orthorhombic KTlBr₄ (space group Pnna)
functional: HSE06+D3
calculated smallest direct gap: 2.93 eV
mass density: 4.53 g cm⁻³
ΔE vs. competing phases: -38 meV per atom

orthorhombic Li₂MgGeO₄ (space group Pmn2₁)
functional: r2SCAN meta-GGA
bulk modulus: 91 GPa

SmTh3Pt12 (space group P4/mmm)
functional: r2SCAN meta-GGA
E_form: -1.13 eV/atom

Ta3B4 (space group Immm)
functional: r2SCAN meta-GGA
mass density: 13.47 g cm⁻³
ΔE vs. competing phases: 0 meV per atom
density of states at the Fermi level: 0.24 per eV per atom
lab value: density = 13.6 g/cm³ (Nb3B4 type, X-ray)

monoclinic Mg₂Te₃O₈ (space group C2/c)
functional: HSE06 hybrid DFT
phonon thermal conductivity in the direction of highest conductivity at 300 K from HSE06 Boltzmann transport calculations: 3.40 W/m·K

tetragonal Y₂SiTe (space group I4₁/amd), temperature: 300, grain: 50
functional: r2SCAN meta-GGA
four-phonon scattering rate of heat-carrying phonons normalized to their total rate at 300 K (Boltzmann equation, r2SCAN functional): 10.2 %
r2SCAN BTE mean free path Λ50 at 50% thermal conductivity accumulation at 300 K: 41.6 nm
r2SCAN lattice thermal conductivity for 50 nm grains normalized to the bulk value at 300 K: 52.2 %

hexagonal ReIr₃ (space group P6₃/mmc)
functional: G₀W₀@r²SCAN
G0W0 electron lifetime at 2 eV: 4.2 fs
G₀W₀ IMFP for 2 eV electrons: 2.3 nm
G₀W₀ IMFP for 5 eV electrons: 1.8 nm
G0W0 hole lifetime at 2 eV: 9.9 fs
hole λ_inel (2 eV, G₀W₀): 4.2 nm

CaRh6B4 (space group P6/mmm)
functional: r2SCAN meta-GGA
magnetization M: 0.00 μ_B/atom

monoclinic Ca₂Sn₂AsP₃ (space group C2)
functional: r²SCAN+rVV10
mass density: 3.75 g cm⁻³
ΔE vs. competing phases: 147 meV per atom
cohesive energy (E_coh): 3.74 eV/atom

monoclinic SrCa₄O₅ (space group C2/m)
functional: r²SCANh
static k value: 14.7

Pt7Sb (space group Fm-3m)
functional: r2SCAN meta-GGA
superconducting gap variation over the Fermi surface (r2SCAN): 79 %
clean-limit coherence length (r2SCAN): 120 nm
defect-free London length λL with the r2SCAN functional: 68 nm
electron–phonon coupling constant times mean square phonon energy in r2SCAN: 60 meV²
logarithmic average phonon frequency ω_log in r2SCAN: 6.9 meV

cubic ZrTi₃N₄ (space group Pm3̄m)
functional: isotropic Eliashberg theory in PBEsol
isotropic Migdal–Eliashberg critical temperature: 11.1 K

cubic Nb₃Sb (space group Pm3̄n)
functional: the Boltzmann equation for a metal (on r²SCAN's electron-phonon coupling, with PBEsol's spin-orbit correction)
electron mean free path λ (300 K): 5.0 nm
resistivity due to electron-phonon scattering at 300 K: 74.01 uOhm cm
300 K resistivity of 8-nm-wide square nanowires from r2SCAN, corrected for spin-orbit interaction where applicable: 103.7 uOhm cm
Drude relaxation time at 300 K (r2SCAN, with any spin-orbit correction): 12.7 fs
resistivity anisotropy ρ_max/ρ_min (r2SCAN, with any spin-orbit correction): 1.00
electrical resistivity due to phonon scattering at 300 K in the direction of highest conductivity (r²SCAN plus any spin-orbit coupling correction): 74.01 uOhm cm
lab value: resistivity = 72 μΩ cm (single crystal, 300 K, four-probe ac)

tetragonal LiLaF₄ (space group I4₁/a)
functional: r2SCAN meta-GGA
Debye average elastic wave velocity (vm): 2.67 km/s
longitudinal sound velocity along the fastest direction: 5.59 km/s
minimum sound velocity over all directions: 1.62 km/s
characteristic acoustic impedance of the polycrystalline material: 22.0 MRayl
κ_min (Cahill, 300 K): 0.85 W/m·K

tetragonal Al₂GeTe (space group I4̄2d)
functional: derived from AMSET without the carriers' screening of phonons (r²SCAN's bands fitted to HSE06's, with spin-orbit coupling), and from the phonons' Boltzmann equation (r²SCAN+rVV10)
peak p-type ZT at 900 K with the lattice thermal conductivity scaled from 300 K: 0.413

triclinic Ca₂V₂O₇ (space group P1̄), (110)-oriented surface
functional: r2SCAN meta-GGA
surface energy per unit area: 0.57 J m-2